Simulation summary

hybrid DFT (HSE06) gives the rubidium manganese selenide Rb2MnSe2 (space group #72) a calculated smallest direct gap of 3.29 eV.
DFT (r2SCAN) gives β-SbO2 a calculated smallest direct gap of 2.89 eV. Measurements on SbO2 (Pna21) find a band gap of 3.26 eV (powder, UV-vis absorption at room temperature).
hybrid DFT (HSE06) gives CdIn2Se4 (space group P-42m) a calculated smallest direct gap of 1.78 eV. Experimentally, it has a smallest direct gap of 1.72 eV (pseudocubic, 300 K, optical).
hybrid DFT (HSE06) gives intermetallic K5AgBi2 (space group #166) a calculated smallest direct gap of 0.97 eV.
hybrid DFT (HSE06) gives the indium aluminum phosphide In2AlP3 (space group #119) a calculated smallest direct gap of 2.12 eV, a ρ of 4.06 g/cm^3 and an E_compound − E_competing phases of 16 meV per atom.
hybrid DFT (HSE06) predicts that the yttrium copper telluride YCuTe2 (space group #10) has a calculated smallest direct gap of 1.21 eV.
hybrid DFT (HSE06) gives Na2CdO2 (space group C2/c) a calculated smallest direct gap of 2.37 eV.
hybrid DFT (HSE06) predicts that Nb4I9Cl3 (space group #1) has a calculated smallest direct gap of 1.28 eV.